(100) Rb₅Au₃O₂ surface [Pbam], 11.0 Å thick layer; PET-MAD-S 1.6+D3(BJ) (machine-learned potential); surface energy: 0.43 J/m2
HfTiIr4Zn2 [P4/mmm], V substituting for Ti, 1 in 4; r2SCAN+rVV10; density of states within about 0.4 eV of the Fermi level: 0.367 states/eV per atom
KNbO3 [Pm-3m]; HSE06 hybrid DFT; bulk modulus: 203 GPa; vs experimental value: KNbO3 (Amm2): bulk modulus 142 GPa (high-pressure X-ray diffraction)
(010) CeNbO₄ surface [C2/c], 5.6 Å thick layer; DFT (PBEsol); density of states within about 0.2 eV of the Fermi level: 1.399 states/eV per atom; spin polarisation near the Fermi level: 99.99 %; largest spin moment on one atom: 0.873 μB
Cd₅SeTe₄ [Imm2]; bond-order (force field); lowest optical phonon at the zone centre (negative if imaginary): 40.84 cm⁻¹
MoIr [P4/mmm], (110) surface, 7.7 Å film; DFT (PBEsol); work function: 4.79 eV
Ba2Mg3AlGe4 [P-4m2], As substituting for Ge (site 1 of 3), 12.5% As; r2SCAN meta-GGA; lattice constant a: 4.710 Å; lattice constant c: 10.93 Å; change in volume per atom: 0.306 %
(112̄0) BeCdSSe surface [P3m1], 13.3 Å thick layer; r2SCAN+rVV10 (remark: doubtful: it includes the strain energy of another functional's geometry); surface energy: 0.10 J/m2
(100) Cd₂Hg₃Te₅ surface [Imm2], 9.2 Å thick layer; r2SCAN meta-GGA; ionization energy: 5.28 eV
(110) Hf₂Nb₂CN₃ surface [P2/m], 13.3 Å thick layer; r2SCAN meta-GGA; calculated band gap: 0.00 eV
YScInN₃ [P4/nmm]; DFT (PBEsol); energy of formation: -1.19 eV/atom
Au₄GeBi₂ [P2₁/m], Geᵢ (q = 0) defect, calculated in a cell of 28 atoms; vdW-DF3-opt1; density of states within about 0.4 eV of the Fermi level: 0.388 states/eV per atom